DFT results

rhombohedral PtS2 (platinum disulphide) (R-3m, #166) by HSE06+D3 (remark: without LO-TO splitting) → highest-frequency Γ mode without LO–TO splitting 365 1/cm; vs measured: PtS2 (P-3m1): highest zone-centre phonon = 343 cm⁻¹ (film, Raman)
wurtz-stannite MgCu2SiSe4 by DFT-HSE06 → calculated E_g (direct) 2.11 eV, bandgap calculated with spin–orbit coupling (SOC) 2.08 eV, density 4.61 g/cm3, formation energy with respect to competing phases -16 meV per atom; vs measured: density = 4.676 g/cm³ (orthorhombic, single crystal, calculated from X-ray cell)
Au4Al3 (I4/mmm) by DFT-r2SCAN → modulus of rigidity 36 GPa, E 99 GPa
K3MgBiCN2 (P3m1) by r2SCAN+rVV10 → net magnetic moment μ 0.00 Bohr magnetons per atom
cubic BeCo2Ti (Fm-3m, #225) by DFT-r2SCAN → calculated bandgap 0.00 eV
tetragonal Ni2TiHfGe2 (P-4m2, #115), (001) slab, without spin polarization by DFT-r2SCAN (remark: may be polar) → surface formation energy 2.23 J/m²
tetragonal ZnCuLi4Si2 (P-4m2, #115) by DFT-PBEsol → mean atomic volume 12.6 Å³ per atom
TaW2Si6 (I4/mmm), (105) surface by DFT-r2SCAN → surface formation energy 2.34 J/m²
trigonal W4Sn3S11 (P-3, #147) by r2SCAN+rVV10 → E_form -0.73 eV/atom
cubic Gd3O3N (I4_132, #214) by DFT-HSE06 → calculated E_g (direct) 3.05 eV
orthorhombic Rh4Si3As (Cmc2_1, #36), (100) slab by DFT-r2SCAN → surface formation energy 1.64 J/m²
orthorhombic SeOF2 (seleninyl difluoride) (Pca2_1, #29) by the Bethe-Salpeter equation (on r2SCAN's bands) → lowest singlet exciton binding energy from the Bethe–Salpeter equation 1.771 eV, singlet–triplet energy gap ΔE_ST 791.6 meV, oscillator strength of the first bright exciton along its strongest polarization direction 1.8 per nm³, total oscillator strength of the lowest bright exciton 0.59 per nm³, energy of the first non-dark singlet exciton relative to the lowest singlet 29 meV, splitting between the lowest singlet and the lowest bright exciton 29 meV